Relaxed structures from a DFT study of W on B's site in BAs (F-43m)

They can include metastable forms and reference structures, such as a clean host or a free molecule. Learned potentials proposed many of the starting structures, and made any amorphous part.

A periodic cell (As64B63W, charge -2, atomic moments summing to 0.7 μB), relaxed in r2SCAN with forces of up to 0.13 eV/Å left:
128
Lattice="-9.5689 0 9.5689 0 9.5689 9.5689 -9.5689 9.5689 0" pbc="T T T"
B -2.391 4.777 2.385
B -4.792 7.175 2.383
B -7.168 9.565 2.405
B -9.567 11.966 2.401
As -3.591 3.582 3.584
As -5.987 5.977 3.583
As -8.378 8.361 3.576
As -10.772 10.758 3.575
B -4.792 4.778 4.782
B -7.183 7.183 4.777
B -2.397 7.173 4.783
B -9.568 9.568 4.773
B -11.953 11.956 4.776
As -5.988 3.58 5.979
As -8.368 5.985 5.966
As -3.594 5.974 5.979
As -10.764 8.371 5.972
As -5.979 8.371 5.973
As -13.149 10.769 5.965
As -8.374 10.762 5.971
As -10.766 13.158 5.973
B -4.758 2.406 7.157
B -7.163 4.81 7.158
B -0.013 7.148 7.159
B -9.57 7.174 7.172
B -4.783 7.182 7.178
B -11.962 9.568 7.171
B -7.177 9.569 7.17
B -2.415 9.563 7.165
B -9.569 11.961 7.169
B -11.959 14.352 7.177
W -8.403 1.161 8.388
As -8.377 3.727 8.385
As -10.772 5.982 8.373
As -5.97 5.986 8.364
As -13.149 8.361 8.372
As -8.373 8.371 8.367
As -3.584 8.36 8.373
As -15.405 10.774 8.406
As -10.765 10.764 8.367
As -5.978 10.762 8.367
As -13.153 13.166 8.365
As -8.374 13.158 8.367
As -10.78 15.55 8.37
B -9.593 4.81 9.591
B -4.777 4.794 9.568
B -11.96 7.174 9.562
B -7.179 7.174 9.564
B -14.324 9.541 9.59
B -9.57 9.568 9.564
B -4.78 9.568 9.563
B -16.673 12.006 9.61
B -11.965 11.958 9.564
B -7.176 11.961 9.562
B -2.417 11.97 9.566
B -9.571 14.357 9.561
B -7.172 16.725 9.559
B -11.948 16.757 9.594
As -10.708 18.001 10.705
As -10.766 3.575 10.759
As -13.158 5.976 10.76
As -8.378 5.985 10.77
As -15.56 8.369 10.758
As -10.767 8.369 10.761
As -5.979 8.371 10.758
As -17.953 10.742 10.849
As -13.153 10.757 10.771
As -8.373 10.764 10.759
As -3.584 10.757 10.768
As -15.534 13.179 10.769
As -10.767 13.158 10.758
As -5.979 13.158 10.759
As -13.15 15.557 10.753
As -8.379 15.555 10.766
B -4.783 11.955 11.948
B -7.184 14.355 11.946
B -9.6 16.757 11.941
B -11.95 19.107 11.945
B -7.179 4.79 11.965
B -9.57 7.173 11.954
B -4.782 7.176 11.957
B -11.965 9.567 11.954
B -7.179 9.567 11.956
B -14.353 11.961 11.961
B -9.573 11.959 11.955
B -11.963 14.357 11.957
As -8.381 8.358 13.142
As -10.783 10.757 13.141
As -5.971 10.767 13.142
As -8.373 13.166 13.143
As -10.757 15.557 13.142
As -13.151 17.948 13.144
As -10.767 5.976 13.153
As -13.163 8.369 13.153
As -15.547 10.757 13.155
As -17.948 13.158 13.153
As -13.157 13.154 13.153
As -15.553 15.553 13.155
B -9.608 9.536 14.309
B -14.355 9.576 14.349
B -4.774 9.57 14.339
B -16.747 11.96 14.345
B -11.965 11.959 14.348
B -7.164 11.973 14.317
B -19.131 14.35 14.347
B -14.354 14.354 14.349
B -9.571 14.364 14.338
B -11.962 16.744 14.343
B -7.177 7.177 14.351
As -8.39 10.732 15.386
As -10.774 8.367 15.55
As -13.16 10.757 15.541
As -15.551 13.154 15.544
As -10.76 13.171 15.524
As -17.949 15.544 15.539
As -13.154 15.547 15.547
As -15.525 17.943 15.532
B -7.182 9.49 16.661
B -14.351 11.961 16.74
B -9.637 11.998 16.698
B -16.746 14.355 16.739
B -11.962 14.351 16.741
B -14.349 16.739 16.743
As -10.868 10.758 17.944
As -13.161 13.16 17.942
As -15.547 15.545 17.941
As -17.96 17.838 17.93
B -14.354 14.352 19.123

A periodic cell (As64B63W, atomic moments summing to 0.7 μB), relaxed in r2SCAN:
128
Lattice="-9.5689 0 9.5689 0 9.5689 9.5689 -9.5689 9.5689 0" pbc="T T T"
B -2.417 2.408 0.007
B -4.779 2.396 2.384
B -0.005 2.405 2.405
B -7.173 4.792 2.381
B -7.168 9.566 2.406
As -3.585 3.591 3.583
As -5.98 5.987 3.582
As -8.373 8.366 3.588
As -10.771 10.765 3.587
B -7.15 2.428 4.735
B -4.777 0.005 4.775
B -2.384 2.398 4.776
B -9.562 4.793 4.776
B -4.779 4.794 4.774
B -11.956 7.18 4.778
B -7.173 7.189 4.777
B -9.565 9.574 4.778
As -5.977 3.602 5.967
As -8.37 6.001 5.961
As -3.586 5.987 5.976
As -10.76 8.378 5.974
As -5.978 8.378 5.977
As -13.14 10.771 5.962
As -8.37 10.768 5.976
As -10.762 13.16 5.975
B -4.743 2.428 7.14
B -7.151 4.833 7.141
B -11.958 4.785 7.18
B -2.385 4.792 7.168
B -14.34 7.166 7.183
B -9.566 7.185 7.173
B -4.78 7.187 7.172
B -0.005 7.164 7.162
B -11.957 9.574 7.172
B -7.173 9.575 7.172
B -2.416 9.564 7.158
B -9.565 11.966 7.172
W -8.403 1.165 8.396
As -8.354 3.77 8.396
As -10.773 5.998 8.371
As -5.966 5.998 8.365
As -13.144 8.368 8.37
As -8.37 8.379 8.368
As -3.589 8.366 8.37
As -15.397 10.772 8.355
As -10.761 10.769 8.368
As -5.977 10.769 8.369
As -13.141 13.175 8.367
As -8.371 13.161 8.369
As -10.772 15.549 8.371
B -7.138 2.482 9.566
B -9.598 4.83 9.599
B -4.778 4.793 9.56
B -11.96 7.183 9.568
B -7.176 7.183 9.564
B -14.326 9.552 9.585
B -9.567 9.573 9.565
B -4.779 9.574 9.563
B -11.957 11.965 9.562
B -7.173 11.966 9.563
B -9.565 14.359 9.563
B -7.17 16.734 9.571
B -11.949 16.758 9.574
As -10.723 17.972 10.732
As -10.767 3.588 10.763
As -13.157 5.984 10.761
As -8.374 5.998 10.773
As -15.555 8.376 10.761
As -10.763 8.376 10.762
As -5.976 8.378 10.758
As -13.146 10.767 10.767
As -8.37 10.769 10.758
As -3.59 10.765 10.772
As -15.525 13.171 10.781
As -10.762 13.162 10.759
As -5.977 13.16 10.761
As -8.374 15.549 10.771
As -13.148 15.558 10.759
As -18.01 10.696 10.857
B -11.949 19.129 11.948
B -11.959 4.788 11.957
B -7.182 4.789 11.961
B -14.352 7.183 11.955
B -9.57 7.18 11.958
B -4.78 7.181 11.954
B -11.961 9.571 11.954
B -7.176 9.573 11.954
B -14.345 11.955 11.966
B -9.566 11.964 11.953
B -11.958 14.358 11.956
B -9.577 16.753 11.953
As -8.374 8.364 13.14
As -10.773 10.766 13.141
As -5.966 10.771 13.139
As -8.37 13.175 13.137
As -10.76 15.555 13.149
As -13.147 17.945 13.146
As -10.764 5.983 13.154
As -13.158 8.377 13.153
As -15.546 10.765 13.16
As -17.941 13.162 13.16
As -13.149 13.159 13.158
As -15.544 15.551 13.152
B -9.565 4.788 14.349
B -11.959 7.182 14.348
B -7.181 7.173 14.345
B -9.596 9.542 14.31
B -14.355 9.575 14.348
B -16.743 11.965 14.349
B -11.958 11.956 14.352
B -14.35 14.354 14.351
As -8.339 10.732 15.371
As -10.767 8.375 15.548
As -13.163 10.764 15.54
As -15.547 13.159 15.546
As -10.761 13.169 15.538
As -17.941 15.546 15.544
As -13.148 15.547 15.546
As -15.519 17.916 15.532
B -7.122 9.58 16.641
B -14.351 11.965 16.741
B -9.609 12 16.736
B -16.744 14.356 16.741
As -13.164 13.164 17.942
As -15.548 15.547 17.941
As -10.884 10.707 18
As -18.012 17.853 18.01
B -14.355 14.358 19.132

A periodic cell (As27B26W, charge +2, net moment 1 μB), relaxed in HSE06:
54
Lattice="-7.1767 0 7.1767 0 7.1767 7.1767 -7.1767 7.1767 0" pbc="T T T"
B -2.419 2.387 0.032
B -4.791 4.76 0.034
B -4.768 2.409 2.36
B -2.395 4.78 2.406
B -4.779 7.157 2.423
B -7.196 9.573 2.422
As -3.595 3.582 3.581
As -6.008 5.975 3.583
As -8.38 8.346 3.583
B -2.368 2.404 4.751
B -9.591 4.767 4.83
B -4.771 4.808 4.752
B -2.424 7.146 4.804
B -7.19 7.165 4.797
B -4.801 9.555 4.81
B -7.208 11.932 4.806
W -6.029 1.153 6.021
As -5.956 3.736 5.996
As -8.384 5.972 5.992
As -3.61 5.965 5.991
As -10.619 8.397 5.998
As -6 8.357 5.989
As -8.392 10.744 5.992
B -7.211 4.788 7.218
B -2.416 4.764 7.171
B -9.566 7.142 7.221
B -4.806 7.164 7.187
B -11.906 9.615 7.174
B -7.192 9.55 7.188
As -8.387 3.569 8.386
As -10.783 5.965 8.388
As -5.995 5.97 8.381
As -3.603 8.35 8.376
As -8.389 8.361 8.381
As -10.757 10.779 8.444
As -6.007 10.751 8.379
As -8.388 13.139 8.362
As -13.182 8.345 8.491
B -4.827 4.778 9.602
B -7.221 7.138 9.559
B -2.405 7.166 9.572
B -9.58 9.531 9.601
B -7.193 11.949 9.574
As -5.993 8.368 10.594
As -8.389 5.966 10.792
As -10.78 8.361 10.798
As -13.174 10.751 10.799
As -8.411 10.776 10.773
As -10.761 13.121 10.773
B -4.79 7.189 11.91
B -7.178 9.564 11.901
As -10.791 10.742 13.181
As -8.501 8.267 13.273
As -13.27 13.032 13.283

A periodic cell (As27B26W, charge +1), relaxed in HSE06 with forces of up to 0.11 eV/Å left:
54
Lattice="-7.1767 0 7.1767 0 7.1767 7.1767 -7.1767 7.1767 0" pbc="T T T"
B -2.403 4.771 2.404
B -4.773 7.172 2.416
B -7.183 9.575 2.416
As -3.606 3.57 3.579
As -6.006 5.982 3.571
As -8.376 8.348 3.572
B -2.374 2.392 4.75
B -4.785 4.803 4.749
B -9.585 4.77 4.827
B -2.423 7.146 4.81
B -7.189 7.167 4.792
B -4.798 9.557 4.811
B -7.207 11.933 4.81
W -6.013 1.169 6.006
As -5.932 3.729 6.023
As -8.381 5.975 5.992
As -3.615 5.958 5.984
As -10.624 8.422 6.029
As -5.999 8.358 5.986
As -8.4 10.745 5.985
B -7.206 4.784 7.216
B -2.418 4.766 7.175
B -9.568 7.149 7.219
B -4.808 7.161 7.186
B -11.875 9.644 7.196
B -7.196 9.551 7.186
B -2.416 9.553 7.203
B -4.793 11.936 7.201
As -8.379 13.164 8.316
As -8.387 3.564 8.381
As -10.785 5.965 8.382
As -5.998 5.968 8.384
As -8.391 8.361 8.384
As -3.606 8.354 8.376
As -6.003 10.753 8.374
As -13.154 8.375 8.461
As -10.744 10.794 8.455
B -4.785 9.571 9.535
B -7.233 7.127 9.553
B -2.402 7.163 9.562
B -9.57 9.542 9.611
B -11.995 11.965 9.613
B -7.196 11.96 9.558
As -6.011 8.351 10.581
As -8.398 5.957 10.792
As -10.77 8.362 10.801
As -13.173 10.758 10.801
As -8.39 10.782 10.781
As -10.759 13.14 10.785
B -4.844 7.163 11.908
B -7.198 9.513 11.897
As -10.781 10.744 13.181
As -8.496 8.207 13.329
As -13.308 13.035 13.319

A periodic cell (As27B26W, net moment 1 μB), relaxed in HSE06:
54
Lattice="-7.1767 0 7.1767 0 7.1767 7.1767 -7.1767 7.1767 0" pbc="T T T"
B -2.411 4.774 2.4
B -4.785 7.178 2.414
B -7.185 9.577 2.412
As -3.609 3.573 3.581
As -6.001 5.976 3.577
As -8.382 8.359 3.575
B -2.376 2.4 4.76
B -9.588 4.777 4.816
B -4.783 4.803 4.763
B -7.191 7.169 4.791
B -2.432 7.156 4.797
B -4.803 9.563 4.804
B -7.205 11.944 4.809
W -6.02 1.158 6.006
As -5.942 3.725 6.021
As -8.387 5.978 5.991
As -3.606 5.961 5.985
As -10.633 8.415 6.017
As -5.999 8.362 5.986
As -8.399 10.755 5.985
B -7.21 4.792 7.21
B -9.568 7.155 7.215
B -4.806 7.164 7.186
B -11.893 9.65 7.199
B -7.197 9.556 7.187
B -2.424 9.565 7.185
B -4.801 11.943 7.189
B -9.582 11.953 7.189
As -8.349 13.161 8.327
As -8.392 3.569 8.373
As -10.793 5.973 8.375
As -6.003 5.97 8.382
As -8.395 8.364 8.385
As -3.598 8.359 8.372
As -10.752 10.786 8.443
As -6 10.757 8.376
As -13.194 8.344 8.454
B -4.788 9.57 9.54
B -7.232 7.132 9.553
B -9.572 9.553 9.612
B -11.991 11.967 9.608
B -7.199 11.955 9.57
B -9.57 14.338 9.56
As -6.017 8.353 10.594
As -8.402 5.963 10.786
As -10.78 8.361 10.789
As -13.181 10.764 10.793
As -8.381 10.776 10.782
As -10.77 13.156 10.78
B -4.824 7.181 11.905
B -7.245 9.509 11.916
As -8.504 8.273 13.246
As -10.788 10.758 13.174
As -13.32 13.048 13.314

A periodic cell (As27B26W, charge -1), relaxed in HSE06 with forces of up to 0.11 eV/Å left:
54
Lattice="-7.1767 0 7.1767 0 7.1767 7.1767 -7.1767 7.1767 0" pbc="T T T"
B -2.404 4.769 2.406
B -4.778 7.177 2.42
B -7.177 9.565 2.415
As -3.607 3.574 3.587
As -5.994 5.973 3.581
As -8.389 8.364 3.581
B -2.378 2.401 4.775
B -4.779 4.807 4.771
B -7.191 7.168 4.795
B -2.412 7.16 4.813
B -4.795 9.557 4.805
B -7.192 11.935 4.804
W -6.035 1.155 6.005
As -5.969 3.734 5.996
As -8.387 5.971 5.994
As -3.599 5.961 5.986
As -10.628 8.39 6.005
As -5.997 8.361 5.989
As -8.398 10.76 5.988
B -7.209 4.797 7.214
B -9.562 7.147 7.214
B -4.802 7.165 7.192
B -11.913 9.62 7.192
B -7.194 9.558 7.19
B -2.414 9.554 7.181
B -4.79 11.937 7.179
B -9.584 11.953 7.199
As -8.369 13.194 8.324
As -8.383 3.562 8.375
As -10.787 5.968 8.378
As -6 5.968 8.389
As -8.392 8.358 8.387
As -3.601 8.369 8.38
As -10.77 10.765 8.425
As -5.996 10.766 8.376
As -13.228 8.293 8.461
B -7.224 7.137 9.562
B -9.575 9.548 9.607
B -4.789 9.573 9.55
B -11.986 11.957 9.608
B -7.205 11.966 9.567
B -9.582 14.338 9.573
As -6.007 8.348 10.61
As -8.391 5.963 10.792
As -10.767 8.353 10.794
As -13.18 10.753 10.789
As -8.372 10.758 10.778
As -10.776 13.16 10.781
B -4.818 7.147 11.931
B -7.172 9.572 11.935
B -9.582 11.948 11.983
As -10.772 10.749 13.173
As -8.489 8.19 13.33
As -13.269 13.042 13.258

A periodic cell (As27B26W, charge -2, net moment 1 μB), relaxed in HSE06 with forces of up to 0.13 eV/Å left:
54
Lattice="-7.1767 0 7.1767 0 7.1767 7.1767 -7.1767 7.1767 0" pbc="T T T"
B -2.415 4.762 2.385
B -4.793 7.178 2.41
B -7.178 9.561 2.411
As -3.613 3.565 3.587
As -5.991 5.97 3.588
As -8.386 8.365 3.588
B -2.383 2.408 4.789
B -9.581 4.775 4.818
B -4.77 4.796 4.79
B -2.437 7.135 4.8
B -7.187 7.169 4.8
B -4.799 9.556 4.807
B -7.217 11.919 4.8
W -6.012 1.177 5.956
As -3.591 5.95 5.999
As -8.383 5.972 5.999
As -5.996 8.361 6
As -10.673 8.479 6.05
As -8.405 10.766 6
As -5.866 3.685 6.062
B -7.183 4.771 7.197
B -9.584 7.173 7.197
B -4.799 7.157 7.196
B -2.422 9.549 7.175
B -7.199 9.559 7.196
B -4.803 11.932 7.174
B -9.547 11.985 7.241
B -11.849 9.682 7.298
As -8.305 13.235 8.344
As -8.382 3.552 8.362
As -10.801 5.973 8.363
As -5.998 5.952 8.386
As -13.136 8.399 8.436
As -8.402 8.358 8.387
As -3.589 8.353 8.386
As -6.003 10.77 8.385
As -10.705 10.82 8.471
B -7.236 7.117 9.541
B -9.557 9.563 9.633
B -4.8 9.556 9.551
B -11.968 11.972 9.63
B -7.211 11.969 9.586
B -9.567 14.324 9.589
As -6.035 8.324 10.603
As -8.407 5.946 10.773
As -10.774 8.347 10.788
As -13.184 10.757 10.787
As -8.352 10.763 10.798
As -10.771 13.181 10.798
B -4.936 7.011 11.898
B -7.358 9.408 11.886
As -8.507 8.294 13.173
As -10.778 10.751 13.182
As -13.231 13.024 13.168

A periodic cell (As27B26W, charge +3, net moment 2 μB), relaxed in HSE06 with forces of up to 0.18 eV/Å left:
54
Lattice="-7.1767 0 7.1767 0 7.1767 7.1767 -7.1767 7.1767 0" pbc="T T T"
B -2.396 2.426 0.035
B -4.752 4.778 0.03
B -2.412 0.026 2.422
B -4.779 2.402 2.404
B -7.155 4.766 2.421
B -2.413 4.771 2.368
As -3.585 3.596 3.581
As -5.982 6.001 3.588
As -8.355 8.375 3.589
B -7.136 2.435 4.791
B -2.404 2.383 4.757
B -9.555 4.8 4.803
B -4.797 4.779 4.754
B -11.92 7.217 4.786
B -7.167 7.189 4.795
B -4.769 9.583 4.827
As -5.965 3.623 5.983
As -8.359 5.997 5.986
As -3.719 5.966 6.008
As -10.738 8.386 5.982
As -5.975 8.379 5.991
As -8.389 10.636 6.006
W -1.107 6.076 6.063
B -4.774 2.407 7.137
B -2.456 4.725 7.181
B -7.163 4.81 7.186
B -9.549 7.191 7.185
B -4.789 7.217 7.219
B -7.14 9.565 7.218
As -8.351 3.613 8.374
As -10.75 6.002 8.367
As -5.97 5.996 8.38
As -8.361 8.381 8.379
As -3.576 8.392 8.385
As -13.09 8.459 8.437
As -5.966 10.779 8.383
As -10.782 10.747 8.462
As -8.4 13.134 8.527
B -7.181 2.41 9.576
B -4.785 4.824 9.6
B -11.957 7.17 9.566
B -7.133 7.22 9.56
B -9.53 9.568 9.599
As -8.361 5.985 10.612
As -10.769 8.414 10.78
As -5.963 8.391 10.784
As -13.118 10.759 10.78
As -8.361 10.776 10.797
As -10.754 13.17 10.794
B -7.165 4.785 11.918
B -9.576 7.164 11.912
As -8.287 8.539 13.245
As -10.741 10.786 13.175
As -12.996 13.215 13.208

A periodic cell (As27B26W, charge +3), relaxed in HSE06 with forces of up to 0.21 eV/Å left:
54
Lattice="-7.1767 0 7.1767 0 7.1767 7.1767 -7.1767 7.1767 0" pbc="T T T"
B -2.392 2.418 0.04
B -4.761 4.779 0.031
B -2.391 0.04 2.428
B -4.785 2.395 2.409
B -7.142 4.786 2.427
B -2.427 4.758 2.36
As -3.593 3.588 3.588
As -5.968 6.006 3.601
As -8.35 8.391 3.605
B -7.147 2.424 4.795
B -2.418 2.373 4.765
B -9.551 4.801 4.805
B -4.807 4.766 4.762
B -11.932 7.204 4.789
B -7.164 7.191 4.804
B -4.761 9.588 4.834
As -5.972 3.61 5.995
As -8.358 5.998 5.991
As -3.732 5.98 5.988
W -1.125 6.049 6.033
As -10.751 8.379 5.994
As -5.969 8.384 5.993
As -8.376 10.622 5.985
B -4.773 2.407 7.165
B -7.166 4.805 7.188
B -2.427 4.766 7.17
B -9.554 7.188 7.186
B -4.791 7.218 7.226
B -7.14 9.563 7.224
As -8.348 3.607 8.382
As -10.757 6.006 8.372
As -5.969 5.995 8.378
As -13.134 8.415 8.418
As -8.362 8.382 8.377
As -3.574 8.392 8.393
As -10.773 10.755 8.437
As -5.966 10.78 8.391
As -8.317 13.216 8.52
B -4.768 4.834 9.589
B -11.944 7.181 9.586
B -7.144 7.209 9.559
B -14.348 9.596 9.595
B -9.521 9.584 9.591
As -8.372 5.975 10.6
As -10.768 8.429 10.765
As -5.973 8.382 10.786
As -13.097 10.76 10.767
As -8.357 10.789 10.79
As -10.739 13.172 10.787
B -7.196 4.763 11.893
B -9.59 7.149 11.904
As -8.297 8.512 13.244
As -10.734 10.79 13.177
As -13.023 13.208 13.215

A periodic cell (As27B26W, charge -3), relaxed in HSE06 with forces of up to 0.17 eV/Å left:
54
Lattice="-7.1767 0 7.1767 0 7.1767 7.1767 -7.1767 7.1767 0" pbc="T T T"
B -2.413 4.768 2.403
B -4.799 7.171 2.425
B -7.182 9.553 2.422
As -3.614 3.565 3.596
As -5.997 5.963 3.586
As -8.391 8.359 3.585
B -4.785 4.794 4.793
B -7.191 7.164 4.804
B -2.426 7.163 4.806
B -9.565 9.568 4.793
B -4.8 9.556 4.807
B -7.2 11.922 4.801
W -6.007 1.16 5.988
As -5.977 3.691 5.986
As -8.391 5.965 6.006
As -3.59 5.957 5.991
As -10.669 8.39 5.994
As -5.997 8.36 6
As -8.402 10.763 5.989
B -7.195 4.781 7.212
B -9.577 7.163 7.207
B -4.797 7.158 7.198
B -2.42 9.55 7.184
B -7.199 9.559 7.197
B -4.804 11.933 7.18
B -9.551 11.981 7.224
B -11.918 9.618 7.306
As -8.302 13.234 8.303
As -8.384 3.553 8.38
As -10.803 5.972 8.376
As -5.999 5.961 8.395
As -8.397 8.356 8.392
As -3.588 8.357 8.39
As -10.734 10.8 8.393
As -5.999 10.768 8.388
As -13.117 8.414 8.475
B -7.217 7.142 9.569
B -9.581 9.562 9.603
B -4.799 9.555 9.56
B -11.966 11.954 9.604
B -7.223 11.97 9.573
B -9.56 14.311 9.574
As -6.012 8.338 10.652
As -8.397 5.961 10.785
As -10.777 8.346 10.782
As -13.185 10.754 10.779
As -8.364 10.754 10.777
As -10.769 13.169 10.778
B -12.026 14.21 11.929
B -7.301 9.534 11.956
B -9.581 11.946 11.982
As -8.488 8.327 13.177
As -10.776 10.753 13.182
As -13.203 13.032 13.157

A periodic cell (As27B26W, charge -1, net moment 2 μB), relaxed in HSE06 with forces of up to 0.24 eV/Å left:
54
Lattice="-7.1767 0 7.1767 0 7.1767 7.1767 -7.1767 7.1767 0" pbc="T T T"
B -2.413 4.763 2.403
B -4.787 7.174 2.419
B -7.181 9.564 2.419
As -3.616 3.561 3.592
As -6.002 5.973 3.578
As -8.383 8.352 3.578
B -9.585 4.771 4.818
B -4.788 4.798 4.775
B -2.429 7.15 4.802
B -7.19 7.165 4.8
B -9.556 9.566 4.775
B -4.799 9.557 4.807
B -7.204 11.927 4.803
W -6.007 1.167 5.998
As -5.949 3.699 6.019
As -8.386 5.97 6.001
As -3.6 5.954 5.992
As -10.653 8.409 6.024
As -5.998 8.359 5.994
As -8.402 10.758 5.992
B -7.2 4.781 7.215
B -9.573 7.156 7.217
B -4.802 7.158 7.192
B -2.419 9.549 7.188
B -7.198 9.555 7.193
B -4.801 11.935 7.187
B -9.563 11.97 7.212
B -11.886 9.639 7.266
As -8.328 13.211 8.309
As -8.387 3.556 8.378
As -10.796 5.967 8.379
As -5.998 5.961 8.391
As -8.396 8.359 8.392
As -3.594 8.351 8.383
As -10.731 10.803 8.425
As -6.004 10.764 8.382
As -13.139 8.392 8.458
B -4.796 9.559 9.545
B -7.227 7.131 9.56
B -9.573 9.559 9.613
B -11.975 11.96 9.613
B -7.214 11.969 9.565
B -9.566 14.32 9.569
As -6.018 8.343 10.621
As -8.402 5.953 10.785
As -10.774 8.352 10.789
As -13.181 10.757 10.789
As -8.373 10.775 10.78
As -10.761 13.16 10.782
B -4.847 7.086 11.918
B -7.275 9.511 11.916
As -8.491 8.287 13.219
As -10.779 10.749 13.183
As -13.24 13.041 13.215

A periodic cell (As27B26W, charge -1), relaxed in HSE06 with forces of up to 0.29 eV/Å left:
54
Lattice="-7.1767 0 7.1767 0 7.1767 7.1767 -7.1767 7.1767 0" pbc="T T T"
B -7.19 4.777 2.429
B -2.41 4.763 2.381
B -9.584 7.165 2.435
B -4.803 7.164 2.403
B -7.191 9.547 2.404
As -3.604 3.572 3.583
As -5.983 5.966 3.605
As -8.388 8.37 3.606
B -2.377 2.42 4.782
B -9.584 4.774 4.818
B -4.754 4.803 4.78
B -2.435 7.138 4.786
B -7.184 7.17 4.806
B -4.798 9.555 4.801
B -7.21 11.921 4.786
W -6.003 1.181 5.991
As -5.856 3.712 6.048
As -8.384 5.971 5.995
As -3.585 5.963 6
As -5.991 8.364 5.999
As -10.644 8.487 6.045
As -8.392 10.771 6
B -7.184 4.776 7.196
B -9.577 7.171 7.199
B -4.796 7.162 7.198
B -7.192 9.56 7.198
B -2.425 9.554 7.176
B -11.826 9.702 7.201
B -4.795 11.929 7.172
B -9.542 11.99 7.227
As -8.382 3.555 8.356
As -10.795 5.97 8.358
As -5.998 5.958 8.382
As -13.262 8.267 8.432
As -8.398 8.36 8.383
As -3.592 8.359 8.388
As -5.994 10.765 8.386
As -8.311 13.228 8.417
As -10.724 10.806 8.486
B -7.239 7.117 9.539
B -9.557 9.556 9.628
B -4.797 9.56 9.561
B -11.979 11.973 9.626
As -6.036 8.326 10.601
As -8.405 5.947 10.767
As -10.782 8.351 10.777
As -13.181 10.746 10.777
As -8.361 10.762 10.802
As -10.781 13.168 10.807
B -4.932 7.052 11.905
B -7.329 9.424 11.899
As -8.51 8.304 13.169
As -10.779 10.75 13.177
As -13.246 13.023 13.191

A periodic cell (As27B26W, charge +2, net moment 1 μB), relaxed in DD-RSH-CAM:
54
Lattice="-7.1767 0 7.1767 0 7.1767 7.1767 -7.1767 7.1767 0" pbc="T T T"
B -2.418 2.387 0.032
B -4.791 4.761 0.034
B -4.768 2.408 2.36
B -2.395 4.78 2.408
B -4.779 7.158 2.422
B -7.195 9.573 2.422
As -3.595 3.581 3.581
As -6.008 5.975 3.583
As -8.38 8.347 3.583
B -2.369 2.403 4.751
B -9.59 4.768 4.831
B -4.773 4.808 4.752
B -2.424 7.145 4.805
B -7.19 7.165 4.797
B -4.801 9.555 4.81
B -7.209 11.932 4.808
W -6.025 1.156 6.017
As -5.958 3.737 5.995
As -8.383 5.973 5.993
As -3.612 5.965 5.99
As -10.619 8.395 5.998
As -6 8.357 5.989
As -8.393 10.743 5.991
B -7.211 4.788 7.219
B -2.417 4.763 7.169
B -9.566 7.142 7.221
B -4.806 7.164 7.187
B -7.192 9.55 7.188
B -11.906 9.615 7.175
As -8.387 3.57 8.387
As -10.783 5.965 8.388
As -5.996 5.971 8.381
As -8.389 8.361 8.381
As -3.603 8.35 8.376
As -10.757 10.779 8.445
As -6.006 10.751 8.379
As -8.386 13.142 8.358
As -13.184 8.344 8.49
B -4.827 4.778 9.602
B -7.221 7.138 9.559
B -2.405 7.167 9.571
B -9.579 9.53 9.6
B -7.192 11.95 9.573
As -5.994 8.368 10.594
As -8.388 5.966 10.793
As -10.779 8.361 10.798
As -13.174 10.751 10.799
As -8.411 10.777 10.773
As -10.76 13.121 10.773
B -4.791 7.186 11.91
B -7.181 9.563 11.901
As -10.79 10.742 13.182
As -8.499 8.262 13.278
As -13.274 13.034 13.287

A periodic cell (As27B26W, charge +1), relaxed in DD-RSH-CAM with forces of up to 0.12 eV/Å left:
54
Lattice="-7.1767 0 7.1767 0 7.1767 7.1767 -7.1767 7.1767 0" pbc="T T T"
B -2.403 4.771 2.405
B -4.773 7.172 2.416
B -7.183 9.575 2.416
As -3.606 3.57 3.579
As -6.006 5.983 3.57
As -8.375 8.349 3.572
B -2.374 2.392 4.748
B -4.785 4.802 4.748
B -9.585 4.771 4.828
B -2.423 7.146 4.811
B -7.189 7.166 4.792
B -4.797 9.557 4.811
B -7.207 11.934 4.812
W -6.011 1.171 6.003
As -5.933 3.73 6.021
As -8.38 5.975 5.993
As -3.615 5.958 5.983
As -10.623 8.421 6.027
As -5.999 8.358 5.986
As -8.4 10.743 5.984
B -7.206 4.784 7.216
B -2.418 4.765 7.173
B -9.568 7.148 7.219
B -4.808 7.161 7.186
B -11.876 9.643 7.195
B -7.196 9.55 7.186
B -2.415 9.554 7.203
B -4.793 11.937 7.201
As -8.377 13.166 8.313
As -8.387 3.565 8.381
As -10.784 5.965 8.382
As -5.998 5.968 8.384
As -8.391 8.361 8.384
As -3.606 8.355 8.375
As -6.002 10.753 8.373
As -13.156 8.373 8.462
As -10.745 10.793 8.456
B -4.786 9.57 9.536
B -7.233 7.127 9.554
B -2.401 7.164 9.561
B -9.569 9.542 9.612
B -11.995 11.965 9.613
B -7.195 11.961 9.557
As -6.011 8.351 10.582
As -8.398 5.957 10.792
As -10.769 8.363 10.802
As -13.172 10.758 10.802
As -8.39 10.783 10.781
As -10.759 13.14 10.785
B -4.844 7.16 11.909
B -7.201 9.513 11.898
As -10.781 10.745 13.181
As -8.494 8.205 13.333
As -13.311 13.037 13.323
